First-principles data

compound; space group; theory; volume per atom [A^3/atom]; experiment
scheelite-type WPbO4; I41/a; WC; 15; volume 14.89 Å³/atom (diffraction)
Cd2Zn2SnGeO8; Pmm2; LDA; 12; -
Ni; Im-3m; PBEsol; 10; Ni (Fm-3m): volume 10.94 Å³/atom (diffraction)
CuAu-type In0.5Ga0.5P; -; PBE; 24; -